Calculations on Mn4Fe4Co7Si5 (space group R3m) with r2SCAN meta-GGA yield a heat of formation of -0.39 eV per atom.
Calculations on RbPt₂Se₃ (space group R3̄m, No. 166) with DFT (PBE) yield a calculated minimum vertical gap between the valence and conduction bands of 0.99 eV.
With r2SCAN+rVV10, we obtain for Th₃Ni₃Sb₄ (space group I4̄3d, No. 220) a magnetic moment of 0.00 μB per atom.
Calculations on NiMn₂F₆ (space group C2/m, No. 12) with r2SCAN+U yield a magnetic moment of 0.00 μB per atom.
With DFT (PBE), we obtain for AgNiF₆ (space group P1̄, No. 2) a magnetic moment of 0.12 μB per atom.
With r2SCAN meta-GGA, we obtain for Co₃Ni₄H₃ (space group R3, No. 146) a volume of 8.1 Å³ per atom.
With DFT (PBE), we obtain for Ca₂(BH₄)₃H (space group Pm, No. 6) a magnetic moment of 0.00 μB per atom.
With the filling of voids (a learned potential's choice of filling), we obtain for SrCaSb (space group I4/mmm, No. 139) (element: F) a number of F atoms inserted per formula unit of 1.
With r2SCAN+rVV10, we obtain for SbTeI (space group P3m1) a ρ of 5.72 g/cm3, a ΔE vs. competing phases of -28 meV atom⁻¹ and a cohesive energy of the solid of 2.51 eV per atom. As measured, SbTeI (orthorhombic) has a density of 5.96 g/cm³ (X-ray density).
With r2SCAN+rVV10, we obtain for KMgI3 (space group P63/m) a heat of formation of -1.37 eV per atom.
Calculations on KMnMoF₆ (space group Pmmm, No. 47) with r2SCAN+U yield a calculated minimum vertical gap between the valence and conduction bands of 4.07 eV.
With DFT (PBE), we obtain for CrTeI (space group Pmmn, No. 59) a ρ of 4.89 g/cm3, a ΔE vs. competing phases of -3 meV atom⁻¹, a cohesive energy of the solid of 2.92 eV per atom and a total density of states (TDOS) at EF of 0.17 per eV per atom.
With r2SCAN+rVV10, we obtain for RbMn₂AlO₆ (space group C2/m, No. 12) (remark: the magnetic order is undecided) a maximum local magnetic moment of 2.55 μB, a saturation magnetization of 0.50 T and a ferromagnetic stabilization energy relative to the lowest competing magnetic order of 0.0 meV per magnetic atom.
With r2SCAN meta-GGA, we obtain for Ca₃Al₂B₁₄ (space group I4/mmm, No. 139) (spin polarization neglected) a heat of formation of -0.40 eV per atom.
With DFT (PBEsol), we obtain for Cs₂VF₄ (space group I4/mmm, No. 139) a heat of formation of -2.63 eV per atom.
With r2SCAN meta-GGA, we obtain for AgF₄ (space group Fdd2, No. 43) a maximum local magnetic moment of 0.32 μB, a saturation magnetization of 0.00 T and a ferromagnetic stabilization energy relative to the lowest competing magnetic order of -11 meV per magnetic atom.
With r2SCAN meta-GGA, we obtain for CrIr₂Zn (space group P6₃/mmc, No. 194) a volume of 13.7 Å³ per atom.
Calculations on Ti₃CuC (space group Pm3̄m, No. 221) with r2SCAN meta-GGA yield a shear modulus of elasticity of 121 GPa and an elastic modulus (E) of 292 GPa.
With r2SCAN meta-GGA, we obtain for TcO(SO₄) (space group C2/c, No. 15) a ρ of 3.97 g/cm3, a ΔE vs. competing phases of 25 meV atom⁻¹ and a cohesive energy of the solid of 4.76 eV per atom.
With r2SCAN+rVV10, we obtain for silver bismuth selenide (space group P6₃mc, No. 186) a volume of 24.6 Å³ per atom. Experimentally, AgBiSe2 (R-3m) has a volume of 24.77 Å³/atom (diffraction).
Calculations on Co₃GeSi₂ (space group P2₁2₁2₁, No. 19) with r2SCAN meta-GGA yield a heat of formation of -0.30 eV per atom.
Calculations on K₅Na₇O₆ (space group P1, No. 1) (spin polarization neglected) with r2SCAN meta-GGA yield a ρ of 2.41 g/cm3 and a cohesive energy of the solid of 2.83 eV per atom.
With PBEsol against the same mixture, we obtain for Ba₂InO₂N (space group Cmc2₁, No. 36) (compare: mixture) a ΔE vs. competing-phase mixture (PBEsol) of 80 meV atom⁻¹.
With r2SCAN meta-GGA, we obtain for La₃RhAu₄Zn (space group Amm2, No. 38) a heat of formation of -0.81 eV per atom.
Calculations on Ge₂As₂Te (space group Cmc2₁, No. 36) with r2SCAN+rVV10 (remark: the crystal is unstable) yield an energy released on O₂ uptake of 5.92 eV per molecule.
With DFT (PBE), we obtain for BeB₂O₃F₂ (space group R3, No. 146) a heat of formation of -2.62 eV per atom.
Calculations on AlAsO4 (space group P21/c) with DFT (PBE) yield a heat of formation of -1.91 eV per atom. When AlAsO4 (P3121) is measured, the formation enthalpy is -1431.1 kJ/mol (298.15 K).
Calculations on BaCr2O3I (space group P21/m) with r2SCAN+rVV10 yield a maximum local magnetic moment of 2.97 μB, a saturation magnetization of 0.03 T, a magnitude of the spin polarisation of the Fermi-level density of states of 42 % and a ferromagnetic stabilization energy relative to the lowest competing magnetic order of -98 meV per magnetic atom.
Calculations on chalcopyrite CuGaSe2 (space group I-42d) with DFT (PBE) yield a heat of formation of -0.48 eV per atom. When it is measured, the formation enthalpy is -0.8203 eV/atom.
Calculations on K₃CeF₆ (space group P2₁/c, No. 14) with r2SCAN+U yield a shear modulus of elasticity of 12.2 GPa and an elastic modulus (E) of 32 GPa.
Calculations on CuCoO(PO₄) (space group Imma, No. 74) with r2SCAN+U yield a maximum local magnetic moment of 2.39 μB, a saturation magnetization of 0.14 T, a magnitude of the spin polarisation of the Fermi-level density of states of 98 % and a ferromagnetic stabilization energy relative to the lowest competing magnetic order of -87 meV per magnetic atom.
Calculations on Na₃Au₂O₄F (space group C2/m, No. 12) with r2SCAN meta-GGA yield a high-frequency dielectric constant ε∞ (r2SCAN) of 3.87.